Calculations on VTa₃CN₃ in P3m1 with PBEsol+DMFT yield a calculated band-gap energy of 0.00 eV.

Calculations on HfPdAl2 in P4/mmm (on the lattice of HfPdGa2) with HSE06 yield a calculated band-gap energy of 0.00 eV.

With LDA, we obtain for MnP-type PdSi in Pnma (-3% (001) biaxial strain, out-of-plane dimension fixed) a calculated band-gap energy of 0.00 eV. Experiment gives unstrained PdSi (B31, Pnma) a band gap of 0 eV (a metal, no gap).

Calculations on antifluorite Li2Te in Fm-3m with HSE06 yield a calculated band-gap energy of 3.16 eV.

Calculations on RhCuAl₆ in Cmmm with HSE06 yield a calculated band-gap energy of 0.00 eV.

With HSE06, we obtain for BaAg₂SnS₄ in I222 a calculated band-gap energy of 1.43 eV. Experimentally, it has an optical gap of 1.77 eV (at room temperature, by diffuse reflectance, on a polycrystalline sample).

Calculations on SrPt₃In₂ in P6/mmm with HSE06 yield a calculated band-gap energy of 0.00 eV.

With HSE06, we obtain for RhCu₂Al₂ in Cm a calculated band-gap energy of 0.00 eV.

Calculations on Zr₄NiGa in I422 with HSE06 yield a calculated band-gap energy of 0.00 eV.

Calculations on Na₂TaBiO₆ in R3 with HSEsol yield a calculated band-gap energy of 2.71 eV.

With GW (G₀W₀@r²SCAN), we obtain for CaAgI₂Br in C2 a calculated band-gap energy of 4.09 eV.

With DD-r²SCANH, we obtain for ordered InBr₂I₀.₅Cl₀.₅ in Cm (constrained to the Sc₂Br₄ICl lattice) a calculated band-gap energy of 4.61 eV.

With evGW@r²SCAN, we obtain for SiCl₂ in Pnma a calculated band-gap energy of 4.60 eV.

Calculations on MgSc2Zr in P4/mmm with WC yield a calculated band-gap energy of 0.00 eV.

With mBEEF, we obtain for InGa3PSb3 in P3m1 (-3% uniaxial strain along [1-100], other dimensions held) a calculated band-gap energy of 0.00 eV.

With GW (G₀W₀@HSE06), we obtain for ordered In₀.₄Al₀.₆N in R3m (under 15 GPa pressure) a calculated band-gap energy of 2.74 eV.

With r²SCAN, we obtain for ordered Y₂Se₁.₅S₀.₅Te in C2 a calculated band-gap energy of 1.91 eV.

With HSE06, we obtain for α-Hf ((101̄0) plane strained biaxially by +0.5%) a calculated band-gap energy of 0.00 eV. In the lab, unstrained Hf (P63/mmc) shows a band gap of 0 eV (a metal, no gap).

With LDA, we obtain for ordered CsLaZn₀.₅Cd₀.₅Se₃ in Amm2 a calculated band-gap energy of 1.90 eV.

With LDA, we obtain for V₂BC in Amm2 a calculated band-gap energy of 0.00 eV.

Calculations on ordered Zr₂.₅Ti₀.₅Si₂ in P4/m with r²SCAN+SOC yield a calculated band-gap energy of 0.00 eV.

With HSE06, we obtain for Hf4GaPC2 in P-6m2 a calculated band-gap energy of 0.00 eV.

With HSE06, we obtain for LaAg₅ in F4̄3m a calculated band-gap energy of 0.00 eV.

With HSE06, we obtain for AgAl₅ in P1̄ a calculated band-gap energy of 0.00 eV.